Task: estimate the HSE06 hybrid DFT result for Ag2CdSiSe2S2 in C2, No. 5.
Answer: calculated E_g^dir 1.90 eV

Task: estimate the HSE06 hybrid DFT result for Ca3AsN in Pnma.
Answer: calculated E_g^dir 1.71 eV and bandgap calculated with spin–orbit coupling (SOC) 1.67 eV

Q: What does HSE06 hybrid DFT give for alpha-ZrNI?
A: The calculated E_g^dir is 2.19 eV.

Task: estimate the HSE06 hybrid DFT result for AgCdInS3 in I-42d, No. 122.
Answer: calculated E_g^dir 1.61 eV

Q: What does HSE06 hybrid DFT give for Bi2SeS2 in R-3m?
A: The calculated E_g^dir is 1.88 eV, the bandgap calculated with spin–orbit coupling (SOC) is 0.94 eV, the theoretical density is 6.22 g/cm3 and the ΔE vs. competing phases is 35 meV atom⁻¹.

Experiment gives InP (P63mc) a band gap of 1.42 eV (nanostructure, 300 K, photoluminescence). Experiment gives InP (zincblende, F-43m) a density of 4810 kg/m³, or 4.81 g/cm³ (298 K).
Q: What does HSE06+D3 give for WZ InP?
A: The calculated E_g^dir is 1.67 eV, the bandgap calculated with spin–orbit coupling (SOC) is 1.63 eV, the theoretical density is 4.89 g/cm3 and the ΔE vs. competing phases is 6 meV atom⁻¹.

Task: estimate the HSE06 hybrid DFT result for CuZn2InSe4 in I-4, No. 82.
Answer: calculated E_g^dir 1.44 eV and bandgap calculated with spin–orbit coupling (SOC) 1.35 eV

In experiments on Ca2Sn (Pnma), the band gap is 0.9 eV (298 K, from conductivity slope or optical absorption edge, not stated which).
Task: estimate the r2SCAN meta-GGA result for orthorhombic Ca2Sn.
Answer: calculated E_g^dir 0.32 eV